First-principles data

compound; symmetry; case; experiment; method; remark; result
orthorhombic AlBN2; Pmc21; (001) plane strained biaxially by -1%; -; CHGNet 0.3.0 (machine-learned potential); -; "energy relative to the unstrained structure 2.138 meV atom⁻¹; average of the two in-plane principal stresses (tension taken as positive) -4.026 GPa"
hexagonal InAuZr; P63mc; -; -; vdW-DF3-opt2; -; heat of formation -0.46 eV per atom
monoclinic CuYS2; P2/m; -; -; PBEsol; -; me* 0.35 m0
tetragonal Bi2Na2O2SSe; P4mm; ε = +1.5% along [001], all other strain components zero; -; PBEsol; -; "average high-frequency dielectric constant 8.308; mean long-wavelength refractive index 2.882"
trigonal Ti2HfS6; P-31m; -1.5% equibiaxial strain in (0001), other strain components zero; -; TPSS; -; calculated band gap Eg 0.17 eV
tetragonal CdCN2 (cadmium carbodiimide); I-42d; cell parameters taken from ZnCN2; -; DD-RSH-CAM; doubtful: a control may not isolate what it is meant to, or may not be quite as described; calculated lowest direct band-gap energy E_dir 4.771 eV
tetragonal MgBaO2; P4/nmm; -; -; vdW-DF3-opt2; doubtful; hole eff. mass (directional harmonic avg.) 1.532 m0
FeSi-type ruthenium monosilicide; -; (001) plane strained biaxially by +1.5%; unstrained RuSi (P213): band gap 0.26 eV (electrical transport); HSE06; -; "calculated lowest direct band-gap energy E_dir 0.880 eV; energy relative to the unstrained structure 6.095 meV atom⁻¹; average of the two in-plane principal stresses (tension taken as positive) 5.120 GPa"
TaPt2Cu; I4/mmm; -; -; PBEsol; -; "second-order elastic constant C13 204.6 GPa; second-order elastic constant C33 415.6 GPa; second-order elastic constant C44 118.7 GPa; Drude ħω_p (rms average over x, y and z) 2.978 eV; bare in-plane plasma frequency ωp,ab 2.814 eV; Drude ħω_p (c-axis component) 3.283 eV"
trigonal B3PAsSb; P3m1; -; -; TASK; -; hole eff. mass (directional harmonic avg.) 0.221 m0
rhombohedral CuRb2Cs3Sb2; R-3m; +4.5% [0001]/[11-20] shear strain; -; vdW-DF3-opt1; -; calculated lowest direct band-gap energy E_dir 1.129 eV
orthorhombic GaInPSb; P2221; -; -; MACE-MPA-0 (machine-learned potential); -; mean atomic volume 28.0 A^3/atom